| formula | space group | case | method | computed band gap [eV] | experimental value |
|---|---|---|---|---|---|
| double perovskite Ba$_{2}$CdTeO$_{6}$ | - | (110) surface plane, 11.8 Å slab | r²SCAN+D3(BJ)-ATM | 1.49 | bulk Ba2CdTeO6 (I4/m): band gap 3.3 eV (powder, diffuse reflectance) |
| Sc10FeRu | P-1 | - | r2SCAN | 0.00 | - |
| intermetallic MgCu$_{3}$Zn$_{2}$ | P6$_{3}$/mmc | (10$\bar{1}$0) surface plane, 3.6 Å slab | PBEsol | 0.00 | - |
| Cs2CeI5Br | Cm | - | DD-r²SCANH | 2.51 | - |
| Ti2WCu4Al | P21/m | (010) surface, 6.7 Å film | HSE06 | 0.00 | - |
| lanthanum oxide (LaO$_{2}$) | C2/m | (010) surface plane, 10.2 Å slab | HSE06 | 3.68 | - |
| Rb$_{2}$O (rubidium monoxide) | - | slab cut parallel to the (10$\bar{1}$0) plane, film thickness ~14 Å | HSE06 | 0.88 | - |
| K2NiF4-type Ca2SiO4 | I4/mmm | - | HSEsol | 6.04 | - |